Simulation summary

## CeAu2Mg in Fm-3m
PBEsol+SOC results
maximum spin magnetic moment on a single atom: 0.421 μ_B
largest absolute orbital contribution to an atom's magnetic moment: 0.423 μ_B

## TiMnRhGe in F-43m, on the lattice of TiMnRhSn
LDA results
maximum spin magnetic moment on a single atom: 0.000 μ_B

## RuAuBi₂O₆ in R3, rhombohedral
r2SCAN results
maximum spin magnetic moment on a single atom: 1.610 μ_B

## AgFeI₄ in I4̄, tetragonal
r2SCAN results
remark: not the ground state
maximum spin magnetic moment on a single atom: 3.767 μ_B

## Cs₂KMoBrF₅ in I4mm, tetragonal, +1.5% biaxial strain in the (001) plane
r2SCAN results
maximum spin magnetic moment on a single atom: 1.956 μ_B
energy difference ΔE with respect to the unstrained lattice: 1.620 meV atom⁻¹
direction-averaged in-plane stress σ_ip (positive for tension): 0.709 GPa

## gadolinium oxybromide (GdOBr) in P4/nmm, tetragonal
PBEsol+SOC results
maximum spin magnetic moment on a single atom: 6.708 μ_B
largest absolute orbital contribution to an atom's magnetic moment: 0.017 μ_B

## Pb₂Fe₂OS₂F₂ in I4/mmm, tetragonal, at 2 GPa
HISS results
maximum spin magnetic moment on a single atom: 3.497 μ_B

## Sr2CrTaO6 in I4/m
Hartree-Fock results
remark: not the ground state
maximum spin magnetic moment on a single atom: 2.734 μ_B

## SrTiF₅ in C2/c, monoclinic, at 3 GPa
r2SCAN+D3(BJ) results
maximum spin magnetic moment on a single atom: 0.747 μ_B

## stannite Cu2MnSnS4 in I-42m, +0.5% biaxial strain in the (110) plane
r2SCAN results
maximum spin magnetic moment on a single atom: 4.311 μ_B
energy difference ΔE with respect to the unstrained lattice: 0.378 meV atom⁻¹
direction-averaged in-plane stress σ_ip (positive for tension): 0.609 GPa
experimental value: unstrained Cu2MnSnS4 (I-42m): ordered moment 4.28 μB (single crystal, for Mn, 2 K, single-crystal neutron diffraction)

## copper(III) fluoride (CuF₃) in C2/m, monoclinic, -0.8% biaxial strain in the (001) plane
r2SCAN+rVV10 results
maximum spin magnetic moment on a single atom: 1.206 μ_B
energy difference ΔE with respect to the unstrained lattice: 0.743 meV atom⁻¹
direction-averaged in-plane stress σ_ip (positive for tension): -1.272 GPa

## CsAg₂CeCl₆ in R3, rhombohedral, on the lattice of CsNa2CeCl6
MGGAC results
maximum spin magnetic moment on a single atom: 1.045 μ_B

## BaMn₂Bi₂ in I4/mmm, tetragonal, at 0.5 GPa
BEEF-vdW results
maximum spin magnetic moment on a single atom: 3.952 μ_B
experimental value: BaMn2Bi2 (ThCr2Si2-type, I4/mmm) at ambient pressure: ordered moment 3.83 μB (single crystal, for Mn, 4 K, single-crystal neutron diffraction)

## PuCl3 in P63/m
sX-LDA results
maximum spin magnetic moment on a single atom: 5.001 μ_B

## Li₃CeBi₂ in P3̄m1, trigonal, +0.75% biaxial strain in the (10-10) plane
HISS results
maximum spin magnetic moment on a single atom: 1.008 μ_B
energy difference ΔE with respect to the unstrained lattice: 0.730 meV atom⁻¹
direction-averaged in-plane stress σ_ip (positive for tension): 0.648 GPa

## rhombohedral nickel trifluoride in R3̄c, rhombohedral
AM05 results
maximum spin magnetic moment on a single atom: 0.772 μ_B

## HfVF₆ in Fm3̄m, cubic
PBEsol results
maximum spin magnetic moment on a single atom: 2.314 μ_B

## MoVTe₄ in P6̄m2, hexagonal, -4.5% uniaxial strain along [1-100]
optB88-vdW results
maximum spin magnetic moment on a single atom: 0.940 μ_B

## LiRuF₆ in R3̄, rhombohedral
r2SCAN+SOC results
maximum spin magnetic moment on a single atom: 2.166 μ_B
largest absolute orbital contribution to an atom's magnetic moment: 0.033 μ_B

## CsAuMnTe2 in Cmme, on the lattice of CsAuHgTe2
r2SCANh results
maximum spin magnetic moment on a single atom: 4.496 μ_B

## AcCuF₆ in C2/m, monoclinic, at 7.5 GPa
SCAN+rVV10 results
maximum spin magnetic moment on a single atom: 1.211 μ_B

## Sr₂K₂NiO₂S₂ in I4/mmm, tetragonal
HSE06 results
maximum spin magnetic moment on a single atom: 1.750 μ_B

## manganese monosulfide (MnS) in Cmc2₁, orthorhombic
HSE06 results
maximum spin magnetic moment on a single atom: 4.445 μ_B
experimental value: MnS (α, Fm-3m): ordered moment 5 μB (for Mn, 4.2 K)

## Cu₂CrInO₄ in C2/m, monoclinic
r2SCAN results
remark: not the ground state
maximum spin magnetic moment on a single atom: 2.644 μ_B

## WVTe₄ in R3m, rhombohedral, on the lattice of WMoTe4
r2SCAN results
maximum spin magnetic moment on a single atom: 1.232 μ_B

## VGaF₆ in R3̄, rhombohedral, +2.25% biaxial strain in the (0001) plane, other dimensions held
PBEsol+U+SOC results
maximum spin magnetic moment on a single atom: 1.884 μ_B
largest absolute orbital contribution to an atom's magnetic moment: 0.046 μ_B

## NaLiCoSnO₄ in P2/m, monoclinic
optB86b-vdW results
maximum spin magnetic moment on a single atom: 2.558 μ_B

## Na₂MnSnBr₆ in R3, rhombohedral
HISS results
maximum spin magnetic moment on a single atom: 4.699 μ_B

## YTiBr₂Cl₄ in P1, triclinic
HSE06+D3(BJ) results
maximum spin magnetic moment on a single atom: 0.868 μ_B
ΔE_mix vs. P1 YBrCl₂ and P1 TiBrCl₂: 8.801 meV atom⁻¹

## TaCoSn in F4̄3m, cubic, on the lattice of VCoSn
TASK results
maximum spin magnetic moment on a single atom: 0.002 μ_B

## MgCrF₆ in R3̄, rhombohedral
r2SCAN results
maximum spin magnetic moment on a single atom: 1.728 μ_B

## MoN₂F₄ in P1̄, triclinic, at 1 GPa
N12-SX results
maximum spin magnetic moment on a single atom: 1.738 μ_B